Calculated properties

| Formula | Symmetry | Case | Method | Remark | Result | observed |
|---|---|---|---|---|---|---|
| Cu2GeSTe2 | Imm2 | - | AM05 | - | theoretical E_g 0.0 eV | - |
| Pd2Cu2Ag3 | Cm | ε_biax = +3% in the (010) plane, all other strains zero | DFT (LDA) | - | density of states within about 0.2 eV of the Fermi energy 0.313 states/eV per atom | - |
| ordered ScFe2Si0.5Ge0.5C | Amm2 | - | DFT (LDA) | doubtful: the average over energy may be far from the value at the Fermi level itself, and can even change the other way | density of states within about 0.2 eV of the Fermi energy 0.909 states/eV per atom | - |
| ordered In0.5Al0.5Se | I-42d | - | hybrid DFT (HSE06) | - | E_f -0.7 eV per atom | - |
| AgNaZnSiTe4 | I-4 | - | SCAN+rVV10 | - | theoretical smallest valence-to-conduction band gap at the same k-point 0.759 eV | - |
| MnFe2Si | P4/mmm | - | DFT (r2SCAN) | - | average volume per atom 12 A^3/atom | MnFe2Si (Fm-3m): volume 10.92 Å³/atom (diffraction) |
| MgTiAg4 | Cmmm | -1.5% [100] uniaxial strain | DFT (r2SCAN) | - | density of states within about 0.2 eV of the Fermi energy 0.429 states/eV per atom; E_strained − E_unstrained 1.878 meV atom⁻¹; tension-positive uniaxial stress -2.471 GPa | - |
| C7H5NS5 | P-1 | - | r2SCAN+D3(BJ) | - | E_f 0.1 eV per atom | - |
| Au7Mn2 | P-31m | - | SevenNet-l3i5 (machine-learned potential) | not the ground state | E_f 0.0 eV per atom | - |
| B6As5Sb | Pm | -1% biaxial strain parallel to (100) | TASK | - | theoretical smallest valence-to-conduction band gap at the same k-point 1.420 eV | - |
| GaBSb2 | R3m | on the lattice of InBSb2 | DFT (LDA) | - | density of states within about 0.2 eV of the Fermi energy 0.085 states/eV per atom | - |
| VGe2 | P6_222 | - | vdW-DF2 | - | density of states within about 0.2 eV of the Fermi energy 0.629 states/eV per atom | - |
| UNiGa5 | P4/mmm | - | PBEsol+SOC | not the ground state; doubtful | largest single-site spin moment (m_max) 0.594 μB | - |
| Ni2CuSn | P4/mmm | - | DFT (r2SCAN) | - | bulk modulus 167 GPa | - |
| Zr3GeO8 | I-42m | -0.8% [001] uniaxial strain | DFT-PBEsol | - | average volume per atom 11 A^3/atom | unstrained Zr3GeO8 (I-42m): volume 10.91 Å³/atom (diffraction) |
| ordered PbZr0.5Ti0.5O3 | Pmm2 | - | DFT-PBEsol | - | cell length a 4.012 Å; unit-cell parameter b 7.941 Å; lattice parameter c 4.264 Å; mass density 7.940 g cm⁻³; average nearest-neighbour interatomic distance 2.036 Å; shortest Zr–neighbor distance in the first coordination shell 1.969 Å | - |
| Ta2W2Ir | I4/mmm | - | DFT-PBEsol | - | elastic constant C33 414.4 GPa; elastic constant C44 97.83 GPa; ν_VRH 0.370 | - |
| CaNb2S6 | C2/m | -1% [100] uniaxial strain | DFT (r2SCAN) | - | average volume per atom 24 A^3/atom | - |
| Sn3O4 | Pbam | - | hybrid DFT (HSE06) | - | theoretical smallest valence-to-conduction band gap at the same k-point 1.718 eV | - |
| Hf3CdC2 | P6_3/mmc | - | PET-MAD-S 1.6 (machine-learned potential) | - | Hill-averaged shear modulus G_H 76.66 GPa; Young's modulus (Voigt–Reuss–Hill average) 194.7 GPa; elastic constant C11 288.5 GPa; elastic constant C12 74.41 GPa; elastic constant C13 73.69 GPa; elastic constant C33 250.4 GPa | - |
| Li3SeH | Pm-3m | +0.5% biaxial strain in the (111) plane | hybrid DFT (HSE06) | - | cell length a 3.928 Å; mass density 2.761 g cm⁻³; average nearest-neighbour interatomic distance 2.126 Å; shortest H–neighbor distance in the first coordination shell 1.964 Å; maximum distance from H to its first-shell neighbors 1.964 Å; out-of-plane strain ε_⊥ for the (111) orientation -0.220 % | unstrained Li3SeH (cubic antiperovskite, Pm-3m): a = 3.974 Å (300 K, powder XRD) |
| Cu2HgSnSSe3 | Amm2 | - | DFT-PBEsol | - | E_f -0.2 eV per atom | - |
| Nb3Ga2 | P4/mbm | lattice fixed to that of Hf3Ga2 | r2SCAN+SOC | - | theoretical E_g 0.0 eV | - |
| K3AuS2 | R32 | - | DFT-PBEsol | - | average electron effective mass 0.54 mₑ | - |